DFT results

We ran r2SCAN+D4 on Li2RbPSe4 in I-42m and found that its average high-frequency dielectric constant is 4.454 and its static refractive index n(0) averaged over directions is 2.111.
We ran r2SCAN+rVV10 on ScLaNi4 in F-43m and found that its mean atomic volume is 14.7 Å3/atom.
When rhombohedral ordered Ga0.75Al0.25As0.75Sb0.25 in No. 160 is calculated with PET-MAD-S 1.6 (machine-learned potential) (remark: without LO-TO splitting), the highest optical phonon frequency at Γ is 339 cm⁻¹.
When orthorhombic cesium tantalum fluoride (Cs2TaF4) in No. 69 is calculated with DFT-LDA, the mean atomic volume is 18.2 Å3/atom.
When Nb4Ru3Al in P4/mmm is calculated with HISS, the mean atomic volume is 16.0 Å3/atom.
We ran HSE06 hybrid DFT on hexagonal Lu-Cu-Sn compound LuCuSn in No. 194 and found that its softest optical mode frequency at q = 0 (negative if unstable) is -104.9 cm⁻¹.
When Ca2Ag2SeTeF2 in P4mm is calculated with DFT (PBEsol) (remark: doubtful), the average high-frequency dielectric constant is 6.775 and the static refractive index n(0) averaged over directions is 2.603.
When Zn2Zr3O8 in C2/m is calculated with r2SCAN meta-GGA, the mean distance between the zinc site and the 6 closest atoms is 2.288 Å.
We ran r2SCAN meta-GGA on TiGeO4 in Cmmm (at 15 GPa) and found that its lattice parameter a is 6.253 Å, its unit-cell edge length b is 6.288 Å, its c lattice constant is 2.868 Å, its volumetric mass density is 5.434 g/cm^3, its mean nearest-neighbour (NN) spacing is 1.874 Å and its minimum first-shell coordination distance d_min of O is 1.863 Å.
We ran DFT-LDA on brownmillerite-type In2Sr2O5 (+1.6% [100] uniaxial strain) and found that its calculated electronic band gap is 0.88 eV.
When triclinic Ta-Mo-W compound TaMoW8 in No. 2 is calculated with DFT (PBEsol), the enthalpy of formation is -0.05 eV/atom.
We ran GAM on Ca3AsF3 in P21/m and found that its electron effective mass m* is 0.43 m_0.
We ran OFR2 on Ba2CaAl in P4/mmm and found that its electronic density of states near the Fermi level (within about 0.2 eV) is 0.849 states/eV per atom and its average Fermi velocity is 3.194 10⁵ m/s.
We ran r2SCAN-L on tetragonal Mg-In-Zr-Cu compound MgInZr8Cu2 in No. 139 and found that its electronic density of states near the Fermi level (within about 0.4 eV) is 0.853 states/eV per atom.
When hexagonal hafnium tantalum nitride (HfTa5N6) in No. 187 (same cell size and shape as HfZr5N6) is calculated with HSE06 hybrid DFT, the electronic density of states near the Fermi level (within about 0.4 eV) is 0.209 states/eV per atom.
We ran r2SCAN+rVV10 on orthorhombic SnO (tin monoxide) in No. 31 (biaxially strained by +2% in the (001) plane) and found that its mean atomic volume is 19.2 Å3/atom. Measurements on unstrained SnO (P4/nmm) find a volume of 17.46 Å³/atom (diffraction).
When MgLaSn in P63/mmc is calculated with DFT (PBEsol), the softest optical mode frequency at q = 0 (negative if unstable) is 56.55 cm⁻¹.
When monoclinic aluminum gallium telluride (AlGaTe3) in No. 9 (biaxially strained by -2% in the (100) plane) is calculated with r2SCAN meta-GGA (remark: without LO-TO splitting), the highest optical phonon frequency at Γ is 345 cm⁻¹.
When monoclinic hafnium tin oxide (HfSnO4) in No. 15 is calculated with r2SCAN meta-GGA, the total (electronic + ionic) dielectric constant is 21.1.
We ran DFT (PBEsol) on monoclinic lutetium tantalum sulfide (LuTaS4) in No. 15 (remark: doubtful: the gap is so narrow that the bands may be inverted) and found that its harmonic mean of the directional hole effective masses is 0.337 m_0.
We ran PET-MAD-S 1.6 (machine-learned potential) on tetragonal Y-Lu-Ru-In compound YLu5Ru4In2 in No. 139 and found that its compression modulus is 95 GPa.
We ran PET-MAD-S 1.6 (machine-learned potential) on triclinic Ge4RuP4 in No. 1 and found that its enthalpy of formation is -0.27 eV/atom.
We ran SOGGA on hexagonal Cu-Zn-Ga compound CuZn2Ga in No. 194 and found that its electronic density of states near the Fermi level (within about 0.2 eV) is 0.281 states/eV per atom.
We ran HSE06 hybrid DFT on ZnHfPtPd in F-43m (on the lattice of MgHfPtPd) and found that its calculated electronic band gap is 0.00 eV.